First-principles data

GGA-PBEsol run on tetragonal LuInN2 (space group No. 141) (remark: doubtful) finished: hole eff. mass (directional harmonic avg.) = 0.400 m_0
r²SCAN run on rock-salt GaTe (space group Fm-3m), -2% uniaxial strain along [111] finished: a = 5.847 angstrom, ρ_calc = 6.561 g/cm^3, mean nearest-neighbor separation = 2.923 angstrom, minimum first-shell distance around Ga = 2.923 angstrom, longest Ga–neighbour distance in the first coordination sphere = 2.923 angstrom, mean ε_trans = 0.633 % [experiment: unstrained GaTe (monoclinic, C2/m): density 5.44 g/cm³]
DFT-LDA run on rhombohedral CsKBr2 (space group No. 166) (remark: without LO-TO splitting) finished: highest optical phonon frequency at Γ = 130 cm-1
DFT-LDA run on tetragonal AgCuSn2 (space group No. 123) finished: electronic density of states near the Fermi level (within about 0.2 eV) = 0.333 states/eV per atom, Fermi-surface average of v_F = 10.15 10⁵ m/s
GFN1-xTB (tight binding) run on Ga4PAs3 (space group Pmm2) finished: mean atomic volume = 23.6 Å³ per atom
HSE run on rhombohedral Mg2Zn3S3Se2 (space group No. 160) finished: calculated band gap E_g = 2.74 eV
r²SCAN run on rhombohedral CoPt (space group No. 166) finished: magnetic moment per atom = 1.11 Bohr magnetons per atom [experiment: CoPt (P4/mmm): net moment 1.2 μB/atom]
HSE run on orthorhombic LaPd4Zn (space group No. 65), -3% biaxial strain in the (100) plane (remark: without LO-TO splitting) finished: highest optical phonon frequency at Γ = 261 cm-1
GFN1-xTB (tight binding) run on white tin (tin), -2% biaxial strain in the (110) plane finished: energy relative to the unstrained structure = 11.10 meV/atom, average in-plane normal stress (+ tensile, − compressive) = -3.682 GPa
BEEF-vdW run on tetragonal K2BeO2 (space group No. 139) finished: bulk modulus B = 29 GPa
DFT-LDA run on NaTaO2 (space group P63/mmc) finished: ε(0) = 10.1
GGA-PBEsol run on rhombohedral Rb4BeAs2 (space group No. 166), on the lattice of Cs4BeAs2 (remark: doubtful) finished: ε(0) = 10.3
PET-OMat-S (machine-learned potential) run on monoclinic In3Al2GaSb6 (space group No. 12) finished: bulk modulus B = 49 GPa
MACE-MPA-0 (machine-learned potential) run on monoclinic BaSr4N2Se2 (space group No. 12) finished: bulk modulus B = 43 GPa
TPSS run on tetragonal ZrIn2Ga (space group No. 139), at 0.5 GPa finished: calculated band gap E_g = 0.00 eV
r²SCAN run on tetragonal SrAuZn3 (space group No. 107) finished: calculated band gap E_g = 0.00 eV
GGA-PBEsol run on hexagonal VFeSb (space group No. 194), -3% uniaxial strain along [1-100] (remark: doubtful) finished: degree of spin polarisation around E_F = 6.50 %, largest single-site spin moment (m_max) = 0.212 μB
ωB97X run on rhombohedral LiScSn2O6 (space group No. 146), on the lattice of LiAlSn2O6 finished: calculated band gap E_g = 10.01 eV
SCAN+rVV10 run on chalcopyrite copper indium telluride, -1% uniaxial strain along [100] finished: energy relative to the unstrained structure = 0.474 meV/atom, σ (uniaxial, tension positive) = -0.390 GPa
GGA-PBEsol run on tetragonal MgYZn2In (space group No. 119) finished: formation energy = -0.32 eV atom⁻¹
MS-B86bl run on cubic CrCu3Se4 (space group No. 215) finished: formation energy = -0.25 eV atom⁻¹
r²SCAN run on stannite Cu2ZnSiTe4 (space group I-42m), -1.2% biaxial strain in the (100) plane (remark: without LO-TO splitting) finished: highest optical phonon frequency at Γ = 350 cm-1
PBEsol+DMFT run on TiAuIn (space group F-43m) finished: calculated band gap E_g = 0.37 eV
GGA-PBEsol run on tetragonal CaSrSb (space group No. 139) finished: elastic stiffness c44 = 20.90 GPa, VRH Poisson's ratio = 0.205, polycrystalline P-wave velocity = 3.881 km s⁻¹, transverse acoustic velocity v_T in polycrystalline form = 2.363 km s⁻¹, θ_D from elastic constants = 241.7 K
GGA-PBEsol run on CaPdAuGa2 (space group I-4m2) (remark: without LO-TO splitting) finished: highest optical phonon frequency at Γ = 226 cm-1
MACE-MPA-0 (machine-learned potential) run on tetragonal AgCuZnGeTe4 (space group No. 82), -0.75% biaxial strain in the (001) plane finished: mean atomic volume = 29.9 Å³ per atom
GGA-PBEsol run on orthorhombic NiSn (space group No. 59) (remark: without LO-TO splitting) finished: highest optical phonon frequency at Γ = 231 cm-1
BLYP run on hexagonal Ni2SnSb (space group No. 187) finished: electronic density of states near the Fermi level (within about 0.2 eV) = 0.581 states/eV per atom, Fermi-surface average of v_F = 5.746 10⁵ m/s
HSE run on MgHgGe2As4 (space group I-4), -2.4% uniaxial strain along [001] finished: mean atomic volume = 24.8 Å³ per atom
r²SCAN+D3(BJ) run on tetragonal magnesium selenide (space group No. 136), -0.8% biaxial strain in the (100) plane (remark: without LO-TO splitting) finished: highest optical phonon frequency at Γ = 324 cm-1
DFT-LDA run on trigonal V4Au2CN (space group No. 164) finished: formation energy = -0.69 eV atom⁻¹
HSE run on orthorhombic La2Ag3AuSi4 (space group No. 21), at 4.5 GPa finished: calculated band gap E_g = 0.00 eV